Simulation summary

Compound & Symmetry & Case & Functional & Remark & Result & experiment \\
\hline
ordered Mg$_{0.5}$Zn$_{0.5}$Bi$_2$O$_6$ & Pm & (001) biaxial strain, ε = +0.8% & HSE03 & - & theoretical E$_{gap}$ 0.80 eV & - \\
Pb$_2$CGe & P$\bar{6}$m2 & - & DFT-LDA & - & density of states N(E) averaged over approximately E$_F$ ± 0.2 eV 0.840 states/eV per atom & - \\
Y2C2IBr & - & sheet, +1% uniaxial strain along a shortest lattice vector & DFT (PBE) & - & density of states N(E) averaged over approximately E$_F$ ± 0.2 eV 0.306 states/eV per atom; elastic strain energy 0.429 meV/atom; uniaxial stress (tension positive) 0.968 N/m & - \\
SrTiGa$_4$ & P6/mmm & - & DFT (PBEsol) & - & enthalpy of formation -0.33 eV atom⁻¹ & - \\
TeMoO$_6$ & P4/mmm & - & LAK & doubtful: it includes the strain energy of another functional's geometry & enthalpy of formation -1.51 eV atom⁻¹ & - \\
ordered W$_{0.25}$Mo$_{0.75}$S$_{1.5}$Se$_{0.5}$ & Cm & at 6 GPa & HSE06@PBE & - & theoretical lowest direct bandgap 1.873 eV & - \\
In$_3$P$_2$As & P3m1 & - & GFN1-xTB (tight binding) & - & Voigt–Reuss–Hill shear modulus 20.83 GPa; Hill Young's modulus E$_H$ 56.23 GPa; c$_{11}$ 94.48 GPa; c$_{12}$ 48.65 GPa; c$_{13}$ 43.36 GPa; c$_{33}$ 101.5 GPa & - \\
ZrVSi$_2$ & Pmn2$_1$ & [001]–[010] shear strain: +5.4% & DFT-LDA & - & density of states N(E) averaged over approximately E$_F$ ± 0.2 eV 0.658 states/eV per atom; elastic strain energy 14.02 meV/atom; shear component of the stress tensor 5.633 GPa & - \\
GaAs & I4mm & at 1.5 GPa & optB88-vdW & - & bulk modulus K 65 GPa & GaAs (F-43m) at ambient pressure: bulk modulus 74.8 GPa \\
NiCu$_4$ & R$\bar{3}$m & - & DFT (PBEsol) & - & volume 11.0 Å³ per atom & - \\
rock-salt LaAs & Fm-3m & - & DFT (PBE) & - & volume 29.7 Å³ per atom & volume 29.09 Å³/atom (diffraction) \\
ordered W$_{0.5}$Mo$_{0.5}$N & P$\bar{3}$m1 & ε_[1$\bar{1}$00] = -1.5%, uniaxial & PET-OMAD-S (machine-learned potential) & - & elastic strain energy 3.014 meV/atom; uniaxial stress (+ tensile, − compressive) -6.933 GPa & - \\
ordered W$_{0.5}$Mo$_{0.5}$O$_3$ & Amm2 & at 3 GPa & GLLB-SC & doubtful & CBM effective mass 0.56 m0 & - \\
cubic perovskite AlLaO$_3$ & - & - & DFT-LDA & - & enthalpy of formation -3.78 eV atom⁻¹ & La2Al2O6 (R-3c): formation enthalpy -3588 kJ/mol, or -3.7185 eV/atom (298 K) \\
Li$_2$AuBi & Fm$\bar{3}$m & - & DFT (PBE) & - & enthalpy of formation -0.44 eV atom⁻¹ & - \\
ordered Hg$_{0.5}$Zn$_{0.5}$Se & P2 & keeping the HgZnS$_2$ lattice & DFT (PBEsol) & - & average nearest-neighbour interatomic distance 2.427 Å; average Se-site bond length (first coordination sphere) 2.490 Å & - \\